DFT results

compound & symmetry & system & method & result & experiment \\
\hline
MgZnTl$_{2}$F$_{6}$ & Fm$\bar{3}$m, cubic & - & PBEsol & lowest ω$_{opt}$(Γ) (< 0 if imaginary) 58.26 cm-1; mean electronic dielectric constant ε$_{∞}$ 3.379; zero-frequency electronic refractive index (directional average) 1.838; refractive index difference n$_{e}$ − n$_{o}$ 0.000 & - \\
MgScIrSn & F$\bar{4}$3m, cubic & - & PET-OMat-S (machine-learned potential) & lowest ω$_{opt}$(Γ) (< 0 if imaginary) 112.7 cm-1; lattice thermal conductivity at room temperature, averaged over x, y and z 3.005 W m⁻¹ K⁻¹; direction-averaged lattice contribution to the thermal conductivity at room temperature with every element isotopically pure 3.023 W m⁻¹ K⁻¹ & - \\
MgZn$_{3}$Se$_{3}$Te & P3m1, trigonal & -0.5% biaxial strain in the (11-20) plane & r2SCAN & lowest ω$_{opt}$(Γ) (< 0 if imaginary) 39.63 cm-1 & - \\
W$_{2}$GaC & P6$_{3}$/mmc, hexagonal & at 6 GPa & r2SCAN & lowest ω$_{opt}$(Γ) (< 0 if imaginary) 62.74 cm-1 & - \\
Ti$_{3}$Cu & Immm, orthorhombic & - & r2SCAN & lowest ω$_{opt}$(Γ) (< 0 if imaginary) 108.3 cm-1 & - \\
Na$_{2}$PbI$_{4}$ & Cmmm, orthorhombic & -1.2% biaxial strain in the (001) plane & PBEsol & lowest ω$_{opt}$(Γ) (< 0 if imaginary) 29.67 cm-1; mean electronic dielectric constant ε$_{∞}$ 4.513; zero-frequency electronic refractive index (directional average) 2.124 & - \\
TeN$_{2}$ & Fd$\bar{3}$m, cubic & on the lattice of WN2 & r2SCAN & lowest ω$_{opt}$(Γ) (< 0 if imaginary) -252.8 cm-1 & - \\
TaAgGe2 & P4/nmm & - & HSE06 & lowest ω$_{opt}$(Γ) (< 0 if imaginary) 37.92 cm-1 & - \\
MgZr$_{3}$ & I4/mmm, tetragonal & +1.5% biaxial strain in the (001) plane & EAM (force field) & lowest ω$_{opt}$(Γ) (< 0 if imaginary) 134.8 cm-1 & - \\
nickel monophosphide & Cmcm, orthorhombic & on the lattice of MoP & HSE06 & lowest ω$_{opt}$(Γ) (< 0 if imaginary) -188.3 cm-1 & - \\
Sn$_{2}$Si$_{2}$CGe$_{3}$ & Amm2, orthorhombic & -1.5% uniaxial strain along [001] & HSE06 & lowest ω$_{opt}$(Γ) (< 0 if imaginary) 49.43 cm-1 & - \\
La$_{2}$Rh$_{2}$AlSi & P4mm, tetragonal & - & r2SCAN & lowest ω$_{opt}$(Γ) (< 0 if imaginary) 89.94 cm-1 & - \\
rubidium tellurite & P321, trigonal & -1.5% biaxial strain in the (0001) plane & HSE06 & lowest ω$_{opt}$(Γ) (< 0 if imaginary) 55.89 cm-1 & - \\
Rb$_{2}$K$_{3}$AuO$_{2}$Te & Pmm2, orthorhombic & - & PBEsol & lowest ω$_{opt}$(Γ) (< 0 if imaginary) 49.60 cm-1; mean electronic dielectric constant ε$_{∞}$ 3.449; zero-frequency electronic refractive index (directional average) 1.857 & - \\
Ti$_{2}$MoAu & Fm$\bar{3}$m, cubic & - & BEEF-vdW & lowest ω$_{opt}$(Γ) (< 0 if imaginary) 152.0 cm-1 & - \\
ScTiP$_{2}$ & R$\bar{3}$m, rhombohedral & - & PBEsol & lowest ω$_{opt}$(Γ) (< 0 if imaginary) 205.9 cm-1 & - \\
Ga4AlN3Sb2 & R3m & - & r2SCAN & lowest ω$_{opt}$(Γ) (< 0 if imaginary) -29.24 cm-1 & - \\
Pd$_{2}$PtSn & P4/mmm, tetragonal & - & r2SCAN & lowest ω$_{opt}$(Γ) (< 0 if imaginary) 94.34 cm-1 & - \\
Fr$_{2}$CsAgF$_{6}$ & Fm$\bar{3}$m, cubic & - & PBEsol & lowest ω$_{opt}$(Γ) (< 0 if imaginary) -44.13 cm-1 & - \\
HgGaBr$_{4}$ & P$\bar{1}$, triclinic & at 6 GPa & rVV10 & lowest ω$_{opt}$(Γ) (< 0 if imaginary) 24.88 cm-1 & - \\
epsilon-indium monoselenide & - & - & r2SCAN+D3(BJ) & lowest ω$_{opt}$(Γ) (< 0 if imaginary) 17.39 cm-1; lattice thermal conductivity at room temperature, averaged over x, y and z 8.309 W m⁻¹ K⁻¹; κ$_{L}$ perpendicular to c at room temperature 11.81 W m⁻¹ K⁻¹; direction-averaged lattice contribution to the thermal conductivity at room temperature with every element isotopically pure 8.484 W m⁻¹ K⁻¹ & InSe (R3m): thermal conductivity = 0.76 W/(m K) (along c, 295 K, time-domain thermoreflectance); InSe (γ, R3m): thermal conductivity = 10.42 W/(m K) (in the basal plane) \\
Cs$_{2}$MgH$_{4}$ & I4/mmm, tetragonal & +2.4% biaxial strain in the (100) plane, other dimensions held & r2SCAN & lowest ω$_{opt}$(Γ) (< 0 if imaginary) 58.60 cm-1; mean electronic dielectric constant ε$_{∞}$ 3.284; zero-frequency electronic refractive index (directional average) 1.812 & - \\
yttrium indium oxide & Pna2$_{1}$, orthorhombic & - & r2SCAN & lowest ω$_{opt}$(Γ) (< 0 if imaginary) 73.21 cm-1; mean electronic dielectric constant ε$_{∞}$ 4.229; zero-frequency electronic refractive index (directional average) 2.056 & - \\
β-tellurium trioxide & - & +2% uniaxial strain along [0001] & PBEsol & lowest ω$_{opt}$(Γ) (< 0 if imaginary) 194.9 cm-1 & - \\